Calculated properties

1. Cd1 S1 Sn1 Te1 (space group No. 8): r²SCAN mean atomic volume 31.4 Å³/atom
2. Li4CaBi2 (space group R-3m): optB88-vdW mean atomic volume 23.3 Å³/atom
3. Nb8AsP7 (space group Cmm2), at 6 GPa: r2SCAN+rVV10 mean atomic volume 15.6 Å³/atom
4. zinc-blende indium phosphide (space group No. 216): BLYP mean atomic volume 28.5 Å³/atom [experiment: volume 25.41 Å³/atom (diffraction)]
5. Bi1 Cu1 O1 Te1 (space group No. 129), uniaxially strained by -1.5% along [100]: HSE06 mean atomic volume 19.3 Å³/atom
6. Al6 Co1 Ir2 Ti3 (space group No. 65), at 15 GPa: r²SCAN mean atomic volume 13.4 Å³/atom
7. S1 Sb1 Sc2 (space group No. 12): r2SCAN+SOC mean atomic volume 21.3 Å³/atom
8. Ga1 Zr3 (space group No. 221): HISS mean atomic volume 20.6 Å³/atom
9. Ba2CaZn3O3S3 (space group R3): optPBE-vdW mean atomic volume 20.5 Å³/atom
10. Ag1 Cu1 Ti4 Zr6 (space group No. 139): PBEsol mean atomic volume 19.0 Å³/atom
11. NiAs-type PtSn: OFR2 mean atomic volume 20.1 Å³/atom [experiment: volume 19.91 Å³/atom (diffraction)]
12. Ca1 O4 Y2 (space group No. 63): PBEsol mean atomic volume 13.8 Å³/atom